Computed values

ScCo₃B₂ (P6/mmm, no. 191), spin polarization neglected; DFT (r2SCAN); cell volume per atom: 10.0 A^3/atom [experiment: ScCo3B2 (P6/mmm): volume = 10.23 Å³/atom (diffraction)]
BaSrTiO₄ (P4/nmm, no. 129); DFT (r2SCAN); cell volume per atom: 14.4 A^3/atom
Sr₄Te₃Cl₂ (P3̄m1, no. 164); vdW-DF-cx; cell volume per atom: 34.9 A^3/atom
CuGa₃Se₅ (C222, no. 21); r2SCAN+rVV10; cell volume per atom: 23.2 A^3/atom
ZnIn30MoO32 (P4mm); DFT (r2SCAN); cell volume per atom: 18.1 A^3/atom
Sr₂Ca₂NiFeMo₂O₁₂ (P2₁/c, no. 14); DFT (r2SCAN); cell volume per atom: 11.8 A^3/atom
Mg₃Se₂S (Immm, no. 71); r2SCAN+rVV10; cell volume per atom: 19.3 A^3/atom
Ca₅As₂O₂ (Ima2, no. 46); DFT (r2SCAN); cell volume per atom: 22.1 A^3/atom
GaAs (Pnnm, no. 58); DFT (r2SCAN); cell volume per atom: 23.1 A^3/atom [experiment: GaAs (F-43m): volume = 22.59 Å³/atom (diffraction)]
VF₂ (Pnma, no. 62); DFT (r2SCAN); cell volume per atom: 12.7 A^3/atom [experiment: VF2 (P42/mnm): volume = 12.44 Å³/atom (diffraction)]
Mg8AlV15O32 (R-3m); r2SCAN+U; cell volume per atom: 10.6 A^3/atom
Sc4Hf8Ta4C15 (P2/m); DFT (r2SCAN); cell volume per atom: 12.5 A^3/atom